Calculated properties

Within LDA (VWN), CdSe (Fm-3m) (started as rocksalt) is found to have a calculated Eg of 0.00 eV. Experiment gives CdSe (P63mc) a band gap of 1.8 eV (295 K).
Within DFT (PBE), Hf4PdCd (No. 12) (uniaxial strain ∥ [010]: -3%) is found to have a longest Cd bond length in the first coordination shell of 3.247 Å and an avg. transverse strain εT of 0.994 %.
Within revTPSS, an isolated sheet of ordered Hf0.5Ti0.5S2 (under an in-plane biaxial strain of +1%) is found to have an electron affinity χ of 5.64 eV.
Within PET-OMat-S (machine-learned potential), WGeSi2O8 (No. 12) (uniaxial strain ∥ [010]: -0.5%) is found to have a volume per atom of 9.5 A^3/atom.
Within DFT (LDA), Pb4SiC3 (P3m1) (remark: doubtful: it includes the strain energy of another functional's geometry) is found to have an E_form of 1.30 eV atom⁻¹.
CsCl-type TiAl was studied in DFT (PBEsol), where its volume per atom equals 15.7 A^3/atom.
BaTeF6 (No. 43) (uniaxial strain ∥ [010]: -1%) was studied in DFT (r2SCAN), where its cell length a equals 15.09 Å, its length of lattice vector b equals 15.05 Å, its unit-cell edge length c equals 8.944 Å, its mass per unit volume equals 4.957 g/cm^3, its average nearest-neighbor distance ⟨dNN⟩ equals 2.114 Å and its shortest Ba nearest-neighbour distance equals 2.570 Å. In the lab, BaTeF6 (Fdd2) shows a = 15.059, b = 15.206, c = 9.005 Å (diffraction, on the paper's own axes).
Within DFT (PBE), LuFe2B2 (No. 139) is found to have a calculated Eg of 0.00 eV.
SiO2 (No. 141) was studied in MACE-MPA-0 (machine-learned potential), where its E − E(P3221) equals 256.6 meV atom⁻¹.
Sc2InN3 (No. 139) (uniaxial strain ∥ [001]: -2.25%) was studied in GW (G₀W₀@PBE), where its calculated lowest direct band-gap energy E_dir equals 1.478 eV.
CrNbCSi (No. 160) was studied in DFT (r2SCAN), where its DOS within ~0.2 eV of EF equals 0.425 states/eV per atom, its average band velocity magnitude at EF equals 4.551 10⁵ m/s, its spin polarisation in the vicinity of the Fermi level equals -14.70 % and its maximum spin magnetic moment on a single atom equals 2.063 μB.
NiCd2ZnSe4 (Pm) was studied in DFT (PBE), where its net spin moment equals 0.21 μB per atom.